Computed values

Calculations on the (001) eta-Sn<sub>4</sub>Au surface in Ccce (13.1 Å thick film) with PET-MAD-S 1.6 (machine-learned potential) yield a surface energy σ of 0.4 J/m².
Calculations on the (110) NaSbO<sub>2</sub> surface in C2/c (9.2 Å thick film) with r2SCAN yield an EA of 2.0 eV.
With PBE, we obtain for the (11-20) InAgTe<sub>2</sub> surface in R3m (4.7 Å thick film) a calculated electronic band gap of 1.5 eV. In the lab, bulk InAgTe2 (I-42d) shows a band gap of 1.03 eV.
With HSE06@PBE, we obtain for the (0001) α-quartz SiO<sub>2</sub> surface in P3<sub>2</sub>21 (16.4 Å thick film) an EA of 4.0 eV. As measured, SiO2 (phase not stated) has an electron affinity of 0.9 eV.